DFT results

SevenNet-0+D3(BJ) (machine-learned potential) gives Bi3SbS3Te3 (space group R3m) (+2% uniaxial strain along [1-100]) a volume of 28.6 A^3/atom.

WC predicts that TiVMoC₂ (space group No. 160) has an electronic DOS in a window of about ±0.2 eV centered on the Fermi energy of 0.417 states/eV per atom.

PBEsol gives monoclinic HfO2 (space group P21/c) (-1% biaxial strain in the (010) plane) an effective mass of electrons of 1.16 m0.

HSE06 gives In4Ga2P3As3 (space group Cm) a computed min. direct gap of 1.260 eV.

PBEsol predicts that zinc-blende cadmium(II) sulfide (space group No. 216) has an effective mass of electrons of 0.11 m0. Experimentally, CdS (P63mc) has an electron mass of 0.21 m_e (average weighted mass).

RPBE predicts that PbSi₄CGe₄ (space group No. 44) (biaxial ε_∥ = +3%, (001) plane) has an electronic DOS in a window of about ±0.2 eV centered on the Fermi energy of 0.114 states/eV per atom.

SevenNet-l3i5 (machine-learned potential) gives RuRh₃Co₂ (space group No. 12) (biaxial ε_∥ = +2.4%, (001) plane) a volume of 13.6 A^3/atom.

rev-vdW-DF2 predicts that Sn₂OH₂ (space group No. 12) has an enthalpy of formation of -0.34 eV per atom.

PET-OMat-S (machine-learned potential) predicts that SiO2 (space group Ima2) has a volume of 18.4 A^3/atom. In the lab, SiO2 (P3221) shows a volume of 12.57 Å³/atom (diffraction).

LDA gives AuFeOS (space group Cmme) a computed bandgap of 0.00 eV.

PBE predicts that HfTa2NbC4 (space group Cmmm) (-3% uniaxial strain along [100]) has a maximum first-shell bond length around hafnium of 2.284 Å and an average Poisson strain of 0.712 %.

rSCAN gives FeSn2 (space group I4/mcm) (spins ferromagnetic) (remark: doubtful: it includes the strain energy of another functional's geometry) an enthalpy of formation of 0.16 eV per atom.

r²SCAN gives InGaAl₂O₆ (space group No. 8) (biaxial ε_∥ = +0.75%, (010) plane) a computed min. direct gap of 3.449 eV.

PBE+D4 predicts that wurtzite cadmium(II) selenide (remark: doubtful: it includes the strain energy of another functional's geometry) has an enthalpy of formation of -0.55 eV per atom. Measurements on CdSe (P63mc) find a formation enthalpy of -142.6 kJ/mol (α, 298.15 K, Knudsen/torsion effusion).

LDA predicts that In₂YAlN₄ (space group No. 8) (remark: doubtful: it includes the strain energy of another functional's geometry) has an enthalpy of formation of -1.04 eV per atom.

HSE06 gives zinc-blende indium(III) arsenide (biaxial ε_∥ = -4.5%, (001) plane) a computed min. direct gap of 0.455 eV. In the lab, unstrained InAs (F-43m) shows a band gap of 0.36 eV.

SevenNet-0+D3(BJ) (machine-learned potential) predicts that HfPtS₄ (space group No. 10) (+1.5% equibiaxial strain in (100), other strain components zero) has a lowest q = 0 optical phonon frequency ν_opt (minus sign if imaginary) of 42.56 cm⁻¹.

LDA predicts that GaAlPBi (space group No. 25) has a VRH shear modulus G of 31.11 GPa, a Young's modulus E in the Hill approximation of 79.69 GPa, a Hill-averaged Poisson ratio of 0.281, a longitudinal acoustic velocity (polycrystalline average) of 4.292 km/s, a speed of sound (shear waves, polycrystal) of 2.369 km/s and a Debye temperature from elastic wave velocities of 268.0 K.

SevenNet-0 (machine-learned potential) gives In3Ga2P5 (space group R3m) an elastic stiffness constant C44 of 24.49 GPa.

PET-OMat-S (machine-learned potential) gives SnGeSi₄ (space group No. 44) a volume of 23.2 A^3/atom.

MACE-MPA-0 (machine-learned potential) gives ScGaMgO4 (space group R3m) a lowest q = 0 optical phonon frequency ν_opt (minus sign if imaginary) of 113.6 cm⁻¹.

rigid-ion Morse (force field) predicts that zirconium oxide (ZrO₂) (space group No. 137) (uniaxial [001] strain of -1%) (remark: doubtful; without LO-TO splitting) has a highest phonon wavenumber at q = 0 (without LO–TO splitting) of 743 cm⁻¹. When unstrained ZrO2 (tetragonal, P42/nmc) is measured, the highest zone-centre phonon is 648 cm⁻¹ (powder, Raman spectroscopy).

PBE gives wurtzite SiGe a VRH shear modulus G of 55.01 GPa, a Young's modulus E in the Hill approximation of 132.5 GPa and an energy difference ΔE with respect to the Pmna phase of 25.81 meV atom⁻¹.

PBEsol gives NbVO5 (space group Cm) (at 8 GPa) an orientationally averaged effective hole mass (harmonic average) of 1.893 m0.

PBE predicts that Hf₂ZrTiN₄ (space group No. 10) (biaxial ε_∥ = -1.5%, (001) plane) has an electronic DOS in a window of about ±0.2 eV centered on the Fermi energy of 0.376 states/eV per atom.

PET-OMat-S (machine-learned potential) predicts that Ba₃Zr₂SnO₉ (space group No. 123) (at p = 3 GPa) has a volume of 14.7 A^3/atom.

PBEsol gives In6PAs5 (space group Cm) (-1.5% biaxial strain in the (100) plane) a volume of 27.3 A^3/atom.

PBE predicts that Sr2HfTiO6 (space group Fm-3m) has a cell parameter a of 8.094 Å, a volumetric mass density of 6.232 g/cm3, a mean distance to the closest neighbouring atom of 2.160 Å, a shortest Ti nearest-neighbour distance of 1.971 Å and a maximum first-shell bond length around titanium of 1.971 Å.

PBE gives Hf₂Ti₂CN₃ (space group No. 160) (biaxial ε_∥ = -1%, (0001) plane) a lattice strain Δd/d_0 of the (0001) planes of 0.642 %.

PBEsol gives Mg₄TeSe₃ (space group No. 215) an enthalpy of formation of -1.10 eV per atom.

TPSS predicts that titanium monocarbide (TiC) (space group No. 187) has an electronic DOS in a window of about ±0.2 eV centered on the Fermi energy of 0.215 states/eV per atom and an average v_F of 2.656 10⁵ m/s.

rev-vdW-DF2 predicts that CdSiAsCl (space group P3m1) has a cell parameter a of 4.162 Å, a unit-cell edge length c of 13.65 Å, a volumetric mass density of 4.067 g/cm3, a mean distance to the closest neighbouring atom of 2.534 Å, a shortest Cl nearest-neighbour distance of 2.411 Å and a maximum first-shell bond length around chlorine of 2.787 Å.